formula & space group & case & method & remark & result & expt. \\
\hline
trigonal ordered Mg$_{0.125}$Zn$_{0.875}$O & No. 156 & +3% biaxial strain parallel to (0001) & DD-r2SCANH & - & calculated smallest direct gap 3.770 eV & - \\
tetragonal YIn$_4$N$_5$ & No. 119 & - & DFT (LDA) & - & formation energy -0.66 eV/atom & - \\
orthorhombic Mg$_3$SSe$_2$ & No. 71 & +1% biaxial strain parallel to (001) & DFT (LDA) & - & volume 19.5 Å³/atom & - \\
monoclinic RhCuTe$_4$ & No. 10 & - & DFT-HSE06 & - & bulk modulus 37 GPa & - \\
rhombohedral ZnSiS$_3$ & No. 148 & - & HSE06+D3 & - & calculated smallest direct gap 2.899 eV & - \\
Rb2Pt3Se4 & Fmmm & - & PET-OMat-S (machine-learned potential) & - & lowest optical phonon at the zone centre (negative if imaginary) 43.18 cm⁻¹ & - \\
triclinic Cd$_3$Hg$_3$S$_2$Se$_4$ & No. 1 & - & GAM & - & energy of mixing from Cd3SSe2 and Hg3SSe2 in the Cc structure -0.917 meV/atom & - \\
Ruddlesden-Popper Sr$_2$TiO$_4$ & No. 139 & +1% biaxial strain parallel to (110) & DFT-PBEsol & without LO-TO splitting & highest zone-center phonon 549 cm-1 & unstrained Sr2TiO4 (I4/mmm): highest zone-centre phonon = 578 cm⁻¹ (powder, Raman) \\